Simulation summary

Co10TaNb (No. 149), at p = 1.5 GPa
functional: r²SCAN
volume per atom: 11.7 Å³ per atom

SnGa2Rh2 (No. 164)
functional: r²SCAN
K_0: 142 GPa

Ti3Al4O12 (No. 148)
functional: GGA-PBEsol
formation enthalpy: -3.06 eV atom⁻¹

S (R-3m)
functional: DFT-LDA
volume per atom: 19.3 Å³ per atom
observed: S (Fddd): volume 25.52 Å³/atom (diffraction)

FeV2Ti (No. 71)
functional: r²SCAN
polycrystalline transverse sound velocity: 3.732 km s⁻¹
Debye temperature derived from elastic moduli: 528.0 K

InPt5Ge (No. 123), -1.5% isotropic strain within the (001) plane
functional: GGA-PBEsol
calculated energy gap: 0.00 eV

CuPt7 (No. 225)
functional: DFT-LDA
mean density of states in a window of roughly ±0.2 eV centred on E_F: 1.216 states/eV per atom

AlIn2VO6 (No. 146)
functional: r²SCAN
volume per atom: 10.8 Å³ per atom

GeSiCSn (I212121), +1% uniaxial strain along [010]
functional: HSE
calculated energy gap: 1.05 eV

Al5FeMn2 (No. 38)
functional: GGA-PBEsol
volume per atom: 13.2 Å³ per atom

MgZnHg2Te4 (I-42m), +3% biaxial strain in the (001) plane
functional: HSE
calculated E_g^dir: 1.040 eV
elastic strain energy: 8.126 meV/atom
mean biaxial stress (tension positive): 1.297 GPa

GaIrCaSrO6 (No. 8), uniaxial strain ∥ [001]: +2%
functional: r²SCAN
longest Sr–X distance (X = first-shell neighbor): 2.576 Å
average transverse strain: -0.659 %